According to r2SCAN, tetragonal NbZr2Si2 (No. 127) has a cell volume per atom of 17.8 Å^3/atom.

According to r2SCAN, orthorhombic Y3LuN4 (No. 65) has a cell volume per atom of 14.3 Å^3/atom.

At the r2SCAN level, monoclinic Zr8O2N3 (No. 12) shows a cell volume per atom of 14.8 Å^3/atom.

According to r2SCAN, monoclinic Ta5TiC3 (No. 12) has a cell volume per atom of 13.8 Å^3/atom.

At the HSE06+D3 level, cubic RhSbS (No. 198) shows a cell volume per atom of 17.5 Å^3/atom.

According to r2SCAN, orthorhombic Ga3LaBaO7 (No. 35) has a cell volume per atom of 15.1 Å^3/atom.

When TiMgO3 (R-3) is measured, the volume is 10.26 Å³/atom (diffraction). According to r2SCAN, geikielite (TiMgO3) (No. 148) has a cell volume per atom of 10.2 Å^3/atom.

At the r2SCAN level, Cs2Ti4O9 (C2/m) shows a cell volume per atom of 15.0 Å^3/atom.

Measurements on NiAs (P63/mmc) find a volume of 14.07 Å³/atom (diffraction). According to r2SCAN, niccolite (NiAs) has a cell volume per atom of 14.1 Å^3/atom.

At the r²SCAN+rVV10 level, orthorhombic Sc2Se3 (No. 62) shows a cell volume per atom of 22.5 Å^3/atom.

Experimentally, PtTe2 (P-3m1) has a volume of 24.43 Å³/atom (diffraction). At the vdW-DF-cx level, moncheite (PtTe2) shows a cell volume per atom of 24.5 Å^3/atom.

According to r2SCAN, trigonal BaK2O2 (No. 164) has a cell volume per atom of 21.2 Å^3/atom.